Simulation summary

[DFT-LDA] Sr3CdIrO6 in R-3c, no. 167, +0.8% (0001) biaxial strain: unit cell dimension a = 9.485 Å, unit-cell parameter c = 11.52 Å, mass density = 7.368 g/cm3, mean nearest-neighbour distance = 2.164 Å, shortest O–neighbor distance in the first coordination shell = 2.005 Å, longest O bond length in the first coordination shell = 2.005 Å; vs experiment: unstrained Sr3CdIrO6 (R-3c): a = 9.657 Å (powder)
[DFT-LDA] BaSnS2 in P21/c, no. 14: unit cell dimension a = 6.009 Å, b lattice parameter = 11.91 Å, unit-cell parameter c = 6.162 Å, mass density = 4.865 g/cm3, mean nearest-neighbour distance = 2.673 Å, cell angle beta (conventional cell) = 97.53 °; vs experiment: a = 6.092, b = 12.162, c = 6.246 Å (monoclinic, P21/c setting, powder XRD, on the paper's own axes), density = 4.6298 g/cm³ (monoclinic, from X-ray cell)
[DFT (PBEsol)] B2 YCu: unit cell dimension a = 3.429 Å, mass density = 6.281 g/cm3, mean nearest-neighbour distance = 2.969 Å; vs experiment: a = 3.476 Å
[DFT (PBE)] Tb4MnSb2 in I4/m, no. 87: unit cell dimension a = 11.71 Å, unit-cell parameter c = 5.756 Å
[DFT (PBE)] Zr9MoCr3Ni in P63/mmc: unit cell dimension a = 8.732 Å, unit-cell parameter c = 8.134 Å
[DFT (PBEsol)] FePt2Ni5 in P4/mmm, no. 123, +0.75% (001) biaxial strain: unit cell dimension a = 5.147 Å, unit-cell parameter c = 3.576 Å, mass density = 12.96 g/cm3, mean nearest-neighbour distance = 2.549 Å, shortest Ni–neighbor distance in the first coordination shell = 2.546 Å, longest Ni bond length in the first coordination shell = 2.584 Å
[DFT (PBE)] W2MoSi6 in C222, no. 21, under uniaxial strain of -1% in the [001] direction: unit cell dimension a = 4.626 Å, b lattice parameter = 8.021 Å, unit-cell parameter c = 6.566 Å, mass density = 8.617 g/cm3, mean nearest-neighbour distance = 2.555 Å, shortest Mo–neighbor distance in the first coordination shell = 2.564 Å
[DFT (PBEsol)] C54 titanium disilicide in Fddd, no. 70, +1.2% (001) biaxial strain: unit cell dimension a = 4.819 Å, b lattice parameter = 8.280 Å, unit-cell parameter c = 8.474 Å, mass density = 4.087 g/cm3, mean nearest-neighbour distance = 2.527 Å, shortest Ti–neighbor distance in the first coordination shell = 2.539 Å; vs experiment: TiSi2 (Fddd): a = 4.8, b = 8.27, c = 8.55 Å (quoted from Rosenkranz and Frommeyer, on the paper's own axes); unstrained TiSi2 (C54, Fddd): density = 4.12 g/cm³ (calculated from lattice constants, X-ray)
[DFT-LDA] ZrTiGe2 in Amm2, +2% biaxial strain in the (001) plane: unit cell dimension a = 7.582 Å, b lattice parameter = 3.854 Å, unit-cell parameter c = 4.610 Å, mass density = 7.010 g/cm3, mean nearest-neighbour distance = 2.668 Å, shortest Zr–neighbor distance in the first coordination shell = 2.780 Å
[DFT (PBE)] FeCo7 in P4/mmm, no. 123: unit cell dimension a = 2.497 Å, unit-cell parameter c = 14.23 Å, mass density = 8.771 g/cm3, mean nearest-neighbour distance = 2.480 Å
[DFT (PBEsol)] GeSiCSn in P3m1, -3% biaxial strain in the (0001) plane: unit cell dimension a = 3.594 Å, unit-cell parameter c = 6.237 Å, mass density = 5.509 g/cm3, mean nearest-neighbour distance = 2.072 Å, shortest Sn–neighbor distance in the first coordination shell = 2.204 Å, longest Sn bond length in the first coordination shell = 2.204 Å
[PBE+D3(BJ)] InGa3Se2S2 in P3m1, no. 156: unit cell dimension a = 3.755 Å, unit-cell parameter c = 15.90 Å, mass density = 4.669 g/cm3, mean nearest-neighbour distance = 2.461 Å, shortest Ga–neighbor distance in the first coordination shell = 2.396 Å, longest Ga bond length in the first coordination shell = 2.616 Å
[r2SCAN meta-GGA] HfZrTiN3 in Imm2, no. 44, under uniaxial strain of +1.6% in the [100] direction: unit cell dimension a = 3.211 Å, b lattice parameter = 4.457 Å, unit-cell parameter c = 9.419 Å, mass density = 8.861 g/cm3, mean nearest-neighbour distance = 2.216 Å, shortest Zr–neighbor distance in the first coordination shell = 2.229 Å
[r2SCAN meta-GGA] Cu2InGaSe4 in I-4, no. 82: unit cell dimension a = 5.702 Å, unit-cell parameter c = 11.40 Å, mass density = 5.622 g/cm3, mean nearest-neighbour distance = 2.441 Å
[DFT (PBE)] Dy2FeGa2 in C2/m: unit cell dimension a = 10.66 Å, b lattice parameter = 4.262 Å, unit-cell parameter c = 10.37 Å, cell angle beta (conventional cell) = 117.5 °
[DFT (PBEsol)] ordered In0.5Al0.5N in P3m1, no. 156, under uniaxial strain of +1.5% in the [0001] direction: unit cell dimension a = 3.292 Å, unit-cell parameter c = 5.524 Å, mass density = 5.440 g/cm3, mean nearest-neighbour distance = 1.960 Å, shortest In–neighbor distance in the first coordination shell = 2.098 Å, longest In bond length in the first coordination shell = 2.188 Å